{"compound": "MgGeO3", "space_group": "R3c", "method": "r²SCAN", "mass density [g cm⁻³]": 5.09, "atomization energy per atom [eV per atom]": 5.09, "experiment": "MgGeO3 (ilmenite, R-3): density = 4.97 g/cm³"}
{"compound": "tetragonal BaPtGa₃", "space_group": "I4mm, tetragonal", "method": "r2SCAN+rVV10", "width of the photon-energy range with indefinite permittivity [eV]": 0.00, "chroma": 13, "lightness L*": 85, "a* value": -3, "b*": 13, "smallest eigenvalue of the plasma frequency tensor [eV]": 4.16}
{"compound": "hexagonal Hf₂AuN", "space_group": "P6₃/mmc, hexagonal", "method": "GGA-PBEsol", "formation energy [eV per atom]": -1.18}
{"compound": "TiNiSi", "space_group": "F-43m", "method": "r²SCAN", "formation energy [eV per atom]": -0.82}
{"compound": "orthorhombic Ca₂HfO₄", "space_group": "Pbam, orthorhombic", "method": "r²SCAN", "hole effective mass in the heaviest direction [m0]": 5.17, "VB1–VB2 splitting at the VBM [eV]": 0.22, "closest approach in energy of the next band to the lowest conduction band in the vicinity of the CBM [eV]": 0.32, "smallest energy separation to the next band among states near the valence band maximum [eV]": 0.02, "abs(E_c↑ − E_c↓) [eV]": 0.00, "depth of the highest opposite-spin valence state below the valence band maximum [eV]": 0.00}
{"compound": "Ag2TiOF4", "space_group": "Pnma", "method": "r2SCAN+rVV10 with independent particles and HSE06's gap, at long wavelengths", "IPA birefringence Δn(0) in the static limit": 0.095, "long-wavelength refractive index (IPA)": 1.88}
{"compound": "trigonal Pb₃Zn₁₇S₁₇", "space_group": "P3m1, trigonal", "method": "GGA-PBEsol", "volume per atom [A^3/atom]": 20.4}
{"compound": "rhombohedral SrCu₄P₂", "space_group": "R3̄m, rhombohedral", "method": "r²SCAN", "integrated solar absorptance A_sol of an optically flat surface [%]": 57, "quasi-static Q_LSPR (−ε_1/ε_2) at 532 nm": 0.00, "optical reflectance for 532 nm light [%]": 45, "luminous transmittance in daylight (10 nm film) [%]": 28, "variation of reflectance R with polarisation at 532 nm [points]": 2, "second-highest principal plasma energy divided by the highest": 1}
{"compound": "orthorhombic NaLuMg(CN₂)F₄", "space_group": "Pnma, orthorhombic", "method": "HSE", "calculated minimum vertical gap between the valence and conduction bands [eV]": 5.23}
{"compound": "orthorhombic NaCuZrSe₃", "space_group": "Cmcm, orthorhombic", "method": "a calculation of effective masses (r2SCAN on HSE06's structure, without spin-orbit coupling)", "depth of the highest opposite-spin valence state below the valence band maximum [eV]": 0.00, "larger of mean m_e* and mean m_h* at the r²SCAN level [m0]": 0.65}
{"compound": "hexagonal Zr₆CoSn₂", "space_group": "P6̄2m, hexagonal", "method": "r²SCAN", "mass density [g cm⁻³]": 7.27, "energy above the lowest-energy combination of other phases [meV per atom]": 0, "atomization energy per atom [eV per atom]": 5.49, "DOS at E_F [per eV per atom]": 0.92}
{"compound": "tetragonal Tl₂BiClF₄", "space_group": "P4/mmm, tetragonal", "method": "the Bethe-Salpeter equation (on r2SCAN's bands)", "BSE binding energy of the lowest singlet exciton [eV]": 0.305, "energy of the first bright exciton relative to the lowest singlet exciton [meV]": 0.000, "total oscillator strength of the lowest bright exciton [per nm³]": 0.15, "first bright exciton's oscillator strength in its most strongly absorbed polarisation [per nm³]": 0.5}
{"compound": "tetragonal BiOBr", "method": "r²SCAN", "volume per atom [A^3/atom]": 21.9, "experiment": "volume = 20.64 Å³/atom (diffraction)"}
{"compound": "tetragonal KICl₄", "space_group": "I4/mcm, tetragonal", "method": "r2SCAN+rVV10", "static k value": 6.8}
{"compound": "tetragonal Cs₃Nb(O₂)₄", "space_group": "I4̄2m, tetragonal", "method": "r²SCAN", "magnetization M [Bohr magnetons per atom]": 0.00}
{"compound": "LiAuAs2I8", "space_group": "C2", "method": "HSE", "calculated bandgap [eV]": 2.17}